DFT results

According to r²SCAN, Li2FeF5 (C2/c) has a max. atomic spin moment m_s of 4.280 μB.
According to PBE, TiPbLiH6 (F-43m, no. 216) has a D(E) averaged from about 0.2 eV below to about 0.2 eV above E_F of 0.417 states/eV per atom, a spin polarization near the Fermi level of 57.53 % and a max. atomic spin moment m_s of 0.236 μB.
According to r2SCAN+SOC, a two-dimensional structure of SiF4 (remark: doubtful) has a hole effective mass (harmonic mean over directions) of 5.068 m_e.
According to AM05, β-Si3N4 (P63/m) (started as P63/m) has an average volume per atom of 10.5 A^3/atom. In the lab, Si3N4 (P63/m) shows a volume of 10.39 Å³/atom (150 K, diffraction).
At the GLLB-SC level, tetragonal SrZrO3 (I4/mcm) (+1.6% uniaxial strain along [001]) shows an average electron effective mass of 0.79 m_e.
According to PBEsol, Mg4PbSeTe4 (R3m, no. 160) has an average volume per atom of 33.9 A^3/atom.
At the PBEsol level, cubic SrF2 (Fm-3m, no. 225) (biaxially strained by +1.5% in the (001) plane, cell otherwise fixed) shows a calculated direct band gap of 6.553 eV.
According to PW91, TaBiO4 (C2/c, no. 15) has a calculated direct band gap of 3.182 eV. In the lab, TaBiO4 (P-1) shows a band gap of 3.06 eV (powder, UV-vis diffuse reflectance).
According to SevenNet-0 (machine-learned potential), BiSeCl (Pnma, no. 62) (pressurized to 6 GPa) has an average volume per atom of 25.4 A^3/atom.
At the r2SCAN+rVV10 level, Ti2ZrHfO8 (C222, no. 21) shows a calculated E_gap of 2.61 eV.
At the MACE-MPA-0 (machine-learned potential) level, KCa4AsO3 (P-6m2) shows an average volume per atom of 24.2 A^3/atom.
According to PBEsol, Ag2S (Cmcm, no. 63) (biaxially strained by -1.6% in the (001) plane) has a lattice parameter a of 4.578 Å, a b-axis lattice constant of 6.835 Å, a length of lattice vector c of 7.404 Å, a mass density of 7.106 g/cc, an average nearest-neighbour interatomic distance of 2.411 Å and a shortest S–neighbor distance in the first coordination shell of 2.399 Å. When unstrained Ag2S (α, monoclinic, P21/c) is measured, the density is 7.23 g/cm³.
At the PW91 level, AlGaIn2O6 (R3, no. 146) shows an average electron effective mass of 0.23 m_e.
At the PBEsol level, rutile IrO2 (under uniaxial strain of -4.5% in the [001] direction) shows a lattice parameter a of 4.547 Å, a length of lattice vector c of 3.009 Å, a mass density of 11.97 g/cc, an average nearest-neighbour interatomic distance of 1.951 Å, a shortest O–neighbor distance in the first coordination shell of 1.951 Å and a maximum distance from O to its first-shell neighbors of 1.965 Å. In experiments on unstrained IrO2 (P42/mnm), a = 4.497, c = 3.142 Å (powder X-ray diffraction) and the density is 11.7 g/cm³.
At the LAK level, YAlO3 (Imma) shows a hole effective mass (harmonic mean over directions) of 1.047 m_e.
At the HSE06+D3(BJ) level, CdZnSeTe (P3m1) (-3% uniaxial strain along [1-100]) shows a calculated E_gap of 1.45 eV.
According to LDA, a two-dimensional structure of Mo2SSe3 (remark: doubtful) has a VBM depth below vacuum of 5.54 eV.
At the PBE level, In2PAs (R3m) (remark: without LO-TO splitting) shows a highest optical phonon frequency at Γ of 288 cm⁻¹.
At the WC level, Ir3Gd (Pm-3m, no. 221) shows a D(E) averaged from about 0.2 eV below to about 0.2 eV above E_F of 1.015 states/eV per atom, an average Fermi velocity of 4.255 10⁵ m/s, a spin polarization near the Fermi level of 13.32 % and a max. atomic spin moment m_s of 6.890 μB.
According to LDA, Zn2Pb3S3Se2 (R3m, no. 160) (remark: doubtful: it includes the strain energy of another functional's geometry) has a formation energy from the elements of -0.47 eV/atom.
At the PBEsol level, Sn8AuNi (C222, no. 21) shows a lattice parameter a of 6.398 Å, a b-axis lattice constant of 11.42 Å, a length of lattice vector c of 6.426 Å, a mass density of 8.522 g/cc and an average nearest-neighbour interatomic distance of 2.713 Å.
According to r2SCAN+rVV10, Chevrel-phase Mo6NaSe8 (pressurized to 2 GPa) has an average volume per atom of 20.1 A^3/atom. When Mo6NaSe8 (R-3) at ambient pressure is measured, the volume is 20.66 Å³/atom (300 K, diffraction).
According to r²SCAN, NiPt2ZrSi4 (Pm, no. 6) (under uniaxial strain of +2.4% in the [001] direction) has a D(E) averaged from about 0.2 eV below to about 0.2 eV above E_F of 0.505 states/eV per atom.
At the PBEsol level, B20 MnSi (ε = +2.4% along [110], all other strain components zero) shows a D(E) averaged from about 0.2 eV below to about 0.2 eV above E_F of 0.666 states/eV per atom, a spin polarization near the Fermi level of -44.41 %, a max. atomic spin moment m_s of 1.028 μB, a strain energy of 7.877 meV per atom and an axial stress under uniaxial loading (tensile positive) of 9.474 GPa. Experimentally, unstrained MnSi (cubic B20, P213) has an ordered moment of 0.4 μB (for Mn, 0 K).